DFT results

SevenNet-l3i5 (machine-learned potential) gives Lu<sub>2</sub>O<sub>3</sub> (0001) [P-3m1] (11.3 Å thick film) a γ<sub>surf</sub> of 0.76 J/m^2.
r2SCAN predicts that the neutral V<sub>Ga</sub> defect in CuAu-I ordered InGaAs<sub>2</sub> (32-atom simulation cell) has a computed maximum bandgap in the neighbourhood of the Fermi energy of 0.435 eV and a computed E<sub>gap</sub> (HOMO-LUMO) of 0.000 eV. As measured, undoped Ga0.5In0.5As (alloy, F-43m) has a band gap of 0.75 eV.
PBE predicts that the F<sub>C</sub> defect (4-fold site) in a sheet of Pb<sub>3</sub>SiC<sub>2</sub> (1/8 substitution) (remark: doubtful) has a work function of 4.44 eV.
r2SCAN gives the (10-10) surface of TiNbC2 [R-3m] (5.4 Å film) (remark: doubtful: it includes the strain energy of another functional's geometry) a γ<sub>surf</sub> of 3.88 J/m^2.
PBEsol predicts that AgInAsCl [P3m1] has a C<sub>13</sub> of 28.34 GPa, a C<sub>33</sub> of 64.75 GPa, a C<sub>44</sub> of 10.49 GPa and a Poisson's ratio (Voigt–Reuss–Hill average) of 0.348.
PBEsol gives M'-YTaO4 [P2/c] (remark: doubtful: it includes the strain energy of another functional's geometry) a formation energy from the elements of -3.45 eV/atom. In experiments on it, the formation enthalpy is -2067 kJ/mol, or -3.571 eV/atom (M' monoclinic, powder, 298 K, oxide melt solution calorimetry with literature oxide enthalpies).
PBEsol predicts that the Si<sub>N</sub> defect in BN [Cmc2<sub>1</sub>] ((11-20)-oriented, in-plane biaxial strain of +1.6%, 1 of 16 sites doped) has a total spin magnetic moment of the cell of 0.999 μ_B and a maximum spin magnetic moment on a single atom of 0.182 μ_B.
PBEsol gives ZrO<sub>2</sub> (100) [P4<sub>2</sub>/nmc] (7.2 Å thick film) a conduction band minimum below the vacuum level of 2.45 eV. Measurements on ZrO2 (phase not stated) find an electron affinity of 2.5 eV.
PBE+D3(BJ) predicts that half-Heusler MgAgSb (110) (11.4 Å thick film) has a work function of 4.22 eV.
WC predicts that the N<sub>O</sub> defect (site 2 of 5) in Cd<sub>2</sub>Zn<sub>3</sub>O<sub>5</sub> [Cm] (1/15 substitution) (remark: doubtful: it includes the strain energy of another functional's geometry) has a substitution energy of 4.14 eV.
PBEsol predicts that the neutral Ga<sub>In</sub> defect in In<sub>2</sub>GaAs<sub>3</sub> [I-4m2] (relative to the pure elements, supercell of 30 atoms) has a formation enthalpy of -0.20 eV.
LDA gives beta-Sn a near-Fermi-level density of states (DOS, window half-width ≈ 0.2 eV) of 0.472 states/eV per atom and an avg. Fermi velocity v<sub>F</sub> of 12.81 10⁵ m/s.
PBE gives Ba<sub>2</sub>BiSbS<sub>6</sub> [C2/m] a cell volume per atom of 27.7 Å^3/atom.
PBE gives Ni3N [P6322] a formation energy from the elements of 0.04 eV/atom.
PBE+D3(BJ) gives AlGaP2 [P-4m2] a cell volume per atom of 20.3 Å^3/atom.
PBEsol predicts that AlBPN [Pmc21] has a direction-averaged hole mass m<sub>h</sub> (harmonic mean) of 0.362 m_e and a ΔH<sub>mix</sub> relative to AlBN<sub>2</sub> (Pmc21) and AlBP<sub>2</sub> (Pmc21) of 111.4 meV atom⁻¹.
PBEsol predicts that Mg<sub>2</sub>Zn<sub>3</sub>S<sub>5</sub> (11-20) [R3m] (3.9 Å thick film) has an average nearest-neighbor distance ⟨d<sub>NN</sub>⟩ of 2.274 Å, a height difference between the highest and lowest nuclei in the film of 2.446 Å and a shortest interatomic distance of 2.226 Å.
r2SCAN gives Ga<sub>3</sub>AlN<sub>4</sub> [Cm] a direction-averaged hole mass m<sub>h</sub> (harmonic mean) of 0.605 m_e.
SCAN predicts that half-Heusler TaFeSb (110) (18.9 Å thick film) (remark: doubtful) has a work function of 4.21 eV.
PBE gives Al<sub>2</sub>SbBi [I-42d] a cell volume per atom of 31.7 Å^3/atom.
PBEsol predicts that a neutral Rb vacancy in RbKRhF6 [F-43m] (36-atom cell) has a mean outward NN displacement Δr around the defect of 0.064 Å and a largest displacement of a host atom of 0.070 Å.
r2SCAN gives ZrTiPt<sub>2</sub>Si<sub>2</sub> (100) [Pmn2<sub>1</sub>] (3.8 Å thick film) a conduction band minimum below the vacuum level of 4.35 eV.
revPBE predicts that a sheet of TiPt2TeSSe4 (remark: doubtful: it includes the strain energy of another functional's geometry) has a mixing energy relative to isostructural TiPt<sub>2</sub>S<sub>2</sub>Se<sub>4</sub> and TiPt<sub>2</sub>Te<sub>2</sub>Se<sub>4</sub> sheets of 45.33 meV atom⁻¹.
PBEsol gives Zn substituting for Ga (site 2 of 2) in YScGa4N6 [Cm] (25% Zn) a total spin magnetic moment of the cell of 0.925 μ_B and a maximum spin magnetic moment on a single atom of 0.194 μ_B.
r2SCAN+D3(BJ) gives a 2D slab of 1T-SnS<sub>2</sub> (number of layers: 2) a conduction band minimum below the vacuum level of 5.19 eV. Measurements on SnS2 (P-3m1) find an electron affinity of 4.24 eV.
PBEsol predicts that the Bi<sub>Ge</sub> defect in Si<sub>2</sub>GeSn [P-4m2] (1/8 substitution) has a lattice parameter a of 4.123 Å, a unit-cell edge length c of 5.818 Å, a mean dopant-site bond length (CN = 4) of 2.710 Å and a relative change in volume per atom of 2.640 %.
LDA gives Al<sub>8</sub>C<sub>3</sub>SiGe<sub>2</sub> [Cm] (remark: doubtful: the cell and its end members may not have kept one structure) a ΔH<sub>mix</sub> relative to Al<sub>8</sub>C<sub>3</sub>Si<sub>3</sub> (Cm) and Al<sub>8</sub>C<sub>3</sub>Ge<sub>3</sub> (Cm) of -2.350 meV atom⁻¹.
PBE+D3(BJ) gives the (10-10) surface of wurtzite MgTe [P63mc] (12.0 Å film) (remark: doubtful: it includes the strain energy of another functional's geometry) a γ<sub>surf</sub> of 0.43 J/m^2.
PBEsol predicts that B1 TiC has a cell volume per atom of 9.9 Å^3/atom. When it is measured, the volume is 10.13 Å³/atom (diffraction).
PBE gives rutile VO<sub>2</sub> (100) [P4<sub>2</sub>/mnm] (9.2 Å thick film) an average nearest-neighbor distance ⟨d<sub>NN</sub>⟩ of 1.838 Å, a height difference between the highest and lowest nuclei in the film of 8.831 Å and a shortest interatomic distance of 1.750 Å.
PET-OMat-S+D3(BJ) (machine-learned potential) predicts that the Cd<sub>Ga</sub> defect in AgGaTe<sub>2</sub> [I-42d] (1/8 substitution) has a substitution energy of 0.29 eV.
r2SCAN+rVV10 predicts that the (11-20) surface of PtNiAl3 [P3m1] (4.1 Å film) has a work function of 4.85 eV.